When In3Na5O4 (space group I4/mmm) is calculated with MACE-MPA-0 (machine-learned potential), the volume is 17.4 Å³ per atom.

When tetragonal SrPbHf2O6 (strontium lead hafnium oxide) (space group I4mm) is calculated with optB88-vdW (remark: doubtful), the hole mass (harmonic mean over directions) is 1.545 m_e.

When cubic Cs2PdI6 (cesium palladium iodide) (space group Fm-3m) (+2% [110] uniaxial strain) is calculated with r²SCAN+D3(BJ), the volume is 41.0 Å³ per atom.

When rhombohedral ordered Ga0.5Al0.5P (space group R3m) (R3m-ordered, unlike-pair fraction 50%) is calculated with DFT-PBE, the energy relative to the R3m order with 25% unlike pairs is 1.080 meV/atom.

We ran B3PW91 on GeSi7 (space group Pm) (-1.2% uniaxial strain along [001]) and found that its computed smallest direct gap is 1.358 eV.

We ran PBE+U on tetragonal Zr2TiSiO8 (space group I-4) and found that its computed band gap is 3.40 eV.

We ran DFT (r2SCAN) on tetragonal Ta2O5 (tantalum oxide) (space group I4/mmm) and found that its formation energy is -2.94 eV per atom. When Ta2O5 (phase not stated) is measured, the formation enthalpy is -486 kcal/mol (298 K).

When orthorhombic GeSi5 (space group Imm2) is calculated with HSE06@PBE, the computed smallest direct gap is 1.623 eV.

We ran DFT-PBEsol on tetragonal TiNbO4 (titanium niobium oxide) (space group P-4m2) (1.5 GPa) and found that its volume is 10.0 Å³ per atom.

When cubic Rb2KAsF6 (space group Fm-3m) (+2.25% shear deformation between [001] and [110]) is calculated with PET-OMat-S (machine-learned potential) (remark: doubtful: this method may have relaxed the cell to another structure than the given one), the energy relative to the unstrained cell is -10.32 meV/atom and the shear stress is -0.010 GPa.

When hexagonal Pd2RuCoGe2 (palladium ruthenium cobalt germanide) (space group P-6m2) is calculated with DFT-PBEsol (remark: doubtful), the net magnetic moment is 0.06 μB per atom.

When hexagonal ordered W0.75Mo0.25S2 (space group P-6m2) (+0.5% [1-100] uniaxial strain) is calculated with GFN1-xTB (tight binding), the computed smallest direct gap is 1.051 eV. Experimentally, W0.75Mo0.25S2 (alloy, P63/mmc) has an optical gap of 1.9 eV (1 layer, reflectance contrast at room temperature).

When hexagonal RbCdBr3 (rubidium cadmium bromide) (space group P63mc) is calculated with DFT (r2SCAN), the energy relative to the Pm-3m structure is -18.81 meV/atom.

We ran DFT-PBEsol on monoclinic GaAlNP (space group Pm) (+2.25% shear deformation between [010] and [100]) and found that its computed band gap is 0.00 eV.

When HfZrTiN3 (space group P3m1) is calculated with PET-MAD-S 1.6 (machine-learned potential), the formation energy is -1.94 eV per atom.

We ran DFT-PBEsol on tetragonal Mn2PtPd5 intermetallic (space group P4/mmm) ((110) plane strained biaxially by +0.8%) and found that its volume is 14.4 Å³ per atom.

When Fe2OS (space group R3m) is calculated with DFT-PBE, the density is 5.653 g/cm³, the mean distance to the nearest neighbour is 2.236 Å, the lattice constant a is 3.044 Å, the lattice constant c is 17.54 Å and the mean distance from the Fe site to its 6 nearest neighbours is 2.290 Å.

When hexagonal WSSe (space group P-6m2) is calculated with GW (G0W0 from PBEsol), the computed band gap is 1.18 eV. Measurements on WSSe (P3m1) find an optical gap of 1.84 eV (film, 1 layer, photoluminescence band centre).

When cubic CdTe (+2.4% uniaxial deformation along [111], cell otherwise fixed) is calculated with hybrid DFT (HSE06), the computed smallest direct gap is 1.156 eV. Experiment gives unstrained CdTe (cubic, F-43m) a band gap of 1.45 eV.

When monoclinic SnSi2O6 (space group C2) ((001) plane strained biaxially by -2.4%) is calculated with rigid-ion Morse (force field) (remark: doubtful: it relaxed to a cell whose proportions differ from the given one's by over 8%), the energy relative to the unstrained cell is 3.292 meV/atom and the mean in-plane stress, positive in tension is -1.513 GPa.

We ran DFT-PBEsol on tetragonal LaYSc2O6 (lanthanum yttrium scandium oxide) (space group I-42m) ((110) plane strained biaxially by +1.5%) and found that its strain normal to the (110) plane is -1.213 %.

When Ti4Nb4C5 (space group Cm) (+3.6% biaxial strain in the (001) plane, other dimensions held) is calculated with DFT-PBE, the density of states within about 0.4 eV of the Fermi level is 0.515 states/eV per atom, the energy relative to the unstrained cell is 44.01 meV/atom and the mean in-plane stress, positive in tension is 13.91 GPa.

When tetragonal ordered W0.5Mo0.5O3 (space group P4mm) is calculated with DFT-PBEsol, the volume is 13.9 Å³ per atom.

We ran AM05 on matlockite-type BaFCl (+0.5% [110] uniaxial strain) and found that its hole mass (harmonic mean over directions) is 1.587 m_e, its energy relative to the unstrained cell is 0.072 meV/atom and its uniaxial stress, positive in tension is 0.234 GPa.